First-principles data

Hf3S2Se3Te (P3m1, trigonal), neutral Li interstitial (Li_i), 36-atom cell, from the pure elements | rev-vdW-DF2 (remark: doubtful: it includes the strain energy of another functional's geometry) | formation energy -1.3 eV
SnGeO4 (P21/c), (010) surface, 4.7 Å film | HSE06@PBE | CBM depth below vacuum 6.0 eV
ordered Ta0.5Nb0.5AsO5 (P4mm, tetragonal) | PBE | highest phonon frequency at q = 0 for the cell used in the calculation 970.3 1/cm | Voigt–Reuss–Hill shear modulus 53.23 GPa | polycrystalline Young's modulus (Hill) 135.4 GPa
ordered PtGe0.5Si0.5 (100) surface (Pmma, orthorhombic), 9.8 Å film | vdW-DF-C09 | WF 4.9 eV
VTiSi2 (010) surface (Cmmm, orthorhombic), 6.3 Å film | LDA | density of states within about 0.2 eV of the Fermi energy 0.812 states/eV per atom | spin polarization near EF -8.86 % | largest single-site spin moment (m_max) 0.811 Bohr magnetons
WCoAl (0001) surface (P3112, trigonal), 10.7 Å film | PBE | WF 4.5 eV
chromium monosilicide (CrSi) (P213, cubic), (001) surface plane, 11.4 Å film | PBEsol (remark: doubtful) | WF 4.5 eV; vs experiment: CrSi (P213): work function = 3.47 eV (298 K)
α-lithium metagallate | PBEsol | atomic volume 9 Å3/atom; vs experiment: LiGaO2 (Pna21): volume = 10.75 Å³/atom (diffraction)
InGa2P3 (P3m1, trigonal), neutral P monovacancy (V_P) (next to 1 Ga and 3 In), 24-atom cell, from the pure elements | MACE-MPA-0 (machine-learned potential) | formation energy 1.5 eV
α-trilithium antimonide | r2SCAN | atomic volume 20 Å3/atom; vs experiment: volume = 19.88 Å³/atom (diffraction)
ordered Mg0.2Zn0.8S0.8Se0.2 (11-20) surface (R3m, rhombohedral), 3.9 Å film | PBEsol | valence band maximum below the vacuum level 6.0 eV
half-Heusler GdPtBi | HSE06 | net spin moment 2.4 μB per atom; vs experiment: saturation moment per atom = 2.167 μB (single crystal, in a saturating field, 1.4 K, high-field magnetisation)
LiIn (110) surface (Pm-3m, cubic), 18.9 Å film | optB86b-vdW (remark: doubtful: it includes the strain energy of another functional's geometry) | specific surface energy 0.5 J/m²
HfSnS4 (110) surface (Imma, orthorhombic), 7.8 Å film | PBE | valence band maximum below the vacuum level 6.2 eV
LaN3O6 (R3m, rhombohedral), Ba-for-La substitution (Ba_La), 1 in 5 | PBEsol | cell length a 10.39 Å | unit cell dimension c 4.338 Å | average of the 9 shortest interatomic distances from the doping site 2.790 Å | atomic volume change ΔΩ/Ω0 2.795 %
Sc2InN3 (010) surface (Immm, orthorhombic), 4.6 Å film | HSE06 | CBM depth below vacuum 2.0 eV